We ran DFT (PBEsol) on Au2 Co1 Cu1 Sn2 (Immm) (uniaxial strain ∥ [100]: -1.5%) (remark: not the ground state) and found that its a-axis length is 3.818 Å, its b is 4.205 Å, its lattice parameter c is 12.82 Å, its ρ_calc is 12.17 g/cm3, its mean nearest-neighbour distance is 2.644 Å and its minimum first-shell distance around Sn is 2.700 Å.
When CrMoPt4 (P4/mmm) is calculated with r2SCAN meta-GGA, the a-axis length is 2.724 Å, the lattice parameter c is 11.80 Å, the ρ_calc is 17.62 g/cm3, the mean nearest-neighbour distance is 2.667 Å and the Cr–neighbour distance averaged over the 12 closest atoms is 2.649 Å.
We ran DFT (PBEsol) on Pd2 Ta1 (Cmcm) (ε_biax = +1.6% in the (001) plane) and found that its a-axis length is 8.492 Å, its b is 4.806 Å, its lattice parameter c is 4.622 Å, its ρ_calc is 13.86 g/cm3, its mean nearest-neighbour distance is 2.704 Å and its minimum first-shell distance around Ta is 2.704 Å.
When La1 O3 Sc1 (R-3) is calculated with r2SCAN meta-GGA, the a-axis length is 5.691 Å, the lattice parameter c is 15.36 Å, the ρ_calc is 5.362 g/cm3, the mean nearest-neighbour distance is 2.149 Å and the Sc–neighbour distance averaged over the 6 closest atoms is 2.142 Å. In experiments on La1 O3 Sc1 (perovskite, Pnma), the density is 5.786 g/cm³ (from unit-cell volume).
We ran r2SCAN meta-GGA on Nb1 O6 Sn1 Ta1 (Cm) and found that its a-axis length is 9.935 Å, its b is 3.839 Å, its lattice parameter c is 7.643 Å, its ρ_calc is 6.065 g/cm3, its mean nearest-neighbour distance is 1.906 Å and its cell angle beta (conventional cell) is 113.4 degrees.
We ran r2SCAN meta-GGA on GaAl2N3 (P3m1) and found that its a-axis length is 3.121 Å, its lattice parameter c is 7.647 Å, its ρ_calc is 4.266 g/cm3, its mean nearest-neighbour distance is 1.897 Å, its minimum first-shell distance around Ga is 1.930 Å and its maximum first-shell bond length around gallium is 1.960 Å.
We ran r2SCAN+D3(BJ) on C1 Si1 (Cmmm) (pressurized to 8 GPa) and found that its a-axis length is 3.615 Å, its b is 9.565 Å, its lattice parameter c is 3.099 Å, its ρ_calc is 2.486 g/cm3, its mean nearest-neighbour distance is 1.603 Å and its minimum first-shell distance around C is 1.364 Å. As measured, C1 Si1 (phase not stated) at ambient pressure has a density of 3.2 g/cm³ (fiber).
When F2 Fe2 O1 Se2 Sr2 (I4/mmm) (pressurized to 4 GPa) is calculated with r2SCAN meta-GGA, the a-axis length is 4.039 Å, the lattice parameter c is 18.09 Å, the ρ_calc is 5.614 g/cm3, the mean nearest-neighbour distance is 2.356 Å, the minimum first-shell distance around Sr is 2.447 Å and the maximum first-shell bond length around strontium is 2.447 Å.
When Sr2AgAuO4 (C2/m) (-0.5% biaxial strain in the (100) plane) is calculated with HSE06 hybrid DFT, the a-axis length is 7.077 Å, the b is 9.803 Å, the lattice parameter c is 3.591 Å, the ρ_calc is 7.253 g/cm3, the mean nearest-neighbour distance is 2.145 Å and the minimum first-shell distance around Sr is 2.543 Å.
When Ca2 S1 Se2 Sn1 (Imm2) (ε_biax = +0.75% in the (001) plane) is calculated with r2SCAN meta-GGA, the a-axis length is 4.196 Å, the b is 5.956 Å, the lattice parameter c is 12.52 Å, the ρ_calc is 4.129 g/cm3, the mean nearest-neighbour distance is 2.922 Å and the minimum first-shell distance around Sn is 2.958 Å.
When Al3 Ir2 Rh1 (Cmmm) (ε_biax = -1% in the (001) plane) is calculated with r2SCAN meta-GGA, the a-axis length is 4.183 Å, the b is 12.55 Å, the lattice parameter c is 3.017 Å, the ρ_calc is 11.91 g/cm3, the mean nearest-neighbour distance is 2.573 Å and the minimum first-shell distance around Ir is 2.578 Å.
We ran DFT (PBEsol) on Bi1 Cu1 O8 W2 (P1) (ε_biax = -0.5% in the (001) plane) and found that its a-axis length is 4.984 Å, its b is 5.992 Å, its lattice parameter c is 6.191 Å, its ρ_calc is 8.049 g/cm3, its mean nearest-neighbour distance is 1.868 Å and its minimum first-shell distance around Cu is 1.818 Å. Experimentally, Bi1 Cu1 O8 W2 (P1) has a = 6.074, b = 6.083, c = 5.006 Å (crystal structure determination, on the paper's own axes).